First-principles data

Crystal  Space group  Case  Method  Remark  Result  experiment
sodium iron oxide (Na2FeO2)  P-3m1  -  DFT (PBEsol)  not the ground state  density 3.130 g/cm³; mean distance to the nearest neighbour 2.167 Å; lattice constant a 3.086 Å; lattice constant c 8.608 Å; mean distance from the Fe site to its 6 nearest neighbours 2.103 Å  -
yttrium scandium indium nitride (YSc2In2N5)  C2/m  -  r2SCAN meta-GGA  -  transverse speed of sound in a polycrystal 4.239 km/s; elastic Debye temperature 602.0 K  -
GaAl2P2N  Imm2  -  PET-OMat-S (machine-learned potential)  -  shear modulus (Hill average) 57.18 GPa; Young's modulus (Hill average) 144.0 GPa; Poisson's ratio (Hill average) 0.259; Vickers hardness (empirical estimate) 8.635 GPa; longitudinal speed of sound in a polycrystal 7.389 km/s; transverse speed of sound in a polycrystal 4.212 km/s  -
Ti2Pt2GaSb  I-42d  -  r2SCAN meta-GGA  -  hole mass (harmonic mean over directions) 0.776 m_e  -
molybdenum nitride (MoN2)  P-6m2  -3% biaxial strain in the (0001) plane  r2SCAN meta-GGA  -  volume 9.0 Å³/atom  -
CsHSe  Ama2  -  HSE06 hybrid DFT  -  theoretical band gap 3.80 eV  -
lanthanum cobalt boride (LaCo2B2)  I4/mmm  -  r2SCAN meta-GGA  -  resistivity from phonons at 300 K (in the basal plane) 26.62 μΩ cm; resistivity from phonons at 300 K (along c) 18.98 μΩ cm; electron-phonon coupling constant λ 0.343; electrons' mean free path at 300 K 6.862 nm  resistivity = 70 μΩ cm (polycrystal, 300 K, DC four-probe)
yttrium cadmium niobium oxide (YCd2NbO6)  R3  -  DFT (PBEsol)  -  energy of formation -2.31 eV/atom  -